- anglesite (PbSO4) (Pnma): r2SCAN cell volume per atom 13.3 Å³/atom
- Eu3S4 (I-43d): vdW-DF-cx a 8.440 Å [expt.: a = 8.532 Å (single crystal, 300 K)]
- inverse spinel nickel ferrite (Imma, No. 74): LDA (remark: without LO-TO splitting) highest optical phonon frequency at Γ 652 1/cm [expt.: NiFe2O4 (inverse spinel, Fd-3m): highest zone-centre phonon 704 cm⁻¹ (single crystal, 300 K, polarized Raman spectroscopy)]
- anti-NiAs-type chromium monohydride: PBE Cr spin magnetic moment ms 0.00 μB
- zinc-blende gallium antimonide (F-43m, No. 216): MS2 bulk modulus K 51 GPa [expt.: bulk modulus 56.5 GPa]
- CsCl-type HfRh: vdW-DF2 Rh spin magnetic moment ms 0.00 μB
- C15 LuRh2 (Fd-3m, No. 227): r2SCAN+rVV10 enthalpy of formation -0.79 eV per atom
- LBO (lithium triborate) (Pna21, No. 33), geometry: r2SCAN: an optimally tuned hybrid theoretical bandgap 10.44 eV [expt.: band gap 7.78 eV (298 K, direct)]
- cadmium chromium selenide spinel: OFR2 Cr spin magnetic moment ms 2.81 μB
- L12 ScPt3: optB86b-vdW a 3.979 Å [expt.: a = 3.958 Å (ordered Cu3Au type)]
- NaCl-type ytterbium phosphide: LAK enthalpy of formation -1.39 eV per atom
- zircon-type yttrium chromate(V): HSE06 theoretical minimum direct band gap 2.32 eV
- EuPO4 (P21/c): rev-vdW-DF2 net spin moment 1.00 Bohr magnetons per atom
- monoclinic chromium(II) sulfide: optB88-vdW (remark: in its own antiferromagnetic order) net spin moment 0.00 Bohr magnetons per atom
- full-Heusler Ru2TiSn, geometry: r2SCAN: RPA (remark: from hcp Ti and white Sn) enthalpy of formation -0.68 eV per atom
- gamma-CuI (F-43m): PBEsol ε∞ 6.70 [expt.: electronic permittivity 5.5 (optical dielectric constant)]